DFT results

Calculations on NaMnFeAs2 (space group P42/mmc) with r2SCAN yield a net magnetization of 0.00 Bohr magnetons per atom.
Calculations on chromium(III) telluride (Cr2Te3) (space group Ia-3) with r2SCAN yield a volume of 26.4 Å^3/atom. Experiment gives Cr2Te3 (P-31c) a volume of 24.27 Å³/atom (diffraction).
With r2SCAN, we obtain for MnNi4Ga (space group Cmcm) a net magnetization of 0.86 Bohr magnetons per atom.
With r2SCAN+U+rVV10, we obtain for molybdenum(II) chloride (MoCl2) (space group P-1) a maximum atomic magnetic moment μ_max of 2.77 Bohr magnetons, a saturation magnetization of 0.00 T and an E(lowest non-FM order) − E(FM) of -35 meV per magnetic atom.
Calculations on technetium mononitride (TcN) (space group R3m) with r2SCAN yield a net magnetization of 0.00 Bohr magnetons per atom.
With r2SCAN, we obtain for Tm4Rh3IrH6 (space group Im-3m) a volume of 12.3 Å^3/atom.
Calculations on BaAg2O2 (space group I41/amd) with PBEsol yield a formation enthalpy of -1.16 eV per atom.
With r2SCAN+rVV10, we obtain for Cs4FeTe2I2 (space group Immm) a volume of 45.1 Å^3/atom.
Calculations on Al2Si2O7 (space group P-1) with r2SCAN yield a bulk modulus B_0 of 154 GPa.
With r2SCAN, we obtain for Ba4Mn2TiSiO12 (space group R-3m) a maximum atomic magnetic moment μ_max of 2.46 Bohr magnetons, a saturation magnetization of 0.00 T and an E(lowest non-FM order) − E(FM) of -22 meV per magnetic atom.
Calculations on W2AlSi3 (space group P4mm) with r2SCAN yield a formation enthalpy of -0.27 eV per atom.
Calculations on UNS (space group P4/nmm) (compare: unasked) with RPBE yield a RPBE equilibrium volume of 16.04 Å^3/atom, a RPBE enthalpy of formation ΔH_f at 0 K of -1.333 eV per atom and a largest atomic magnetic moment calculated with the RPBE functional of 0.92 Bohr magnetons.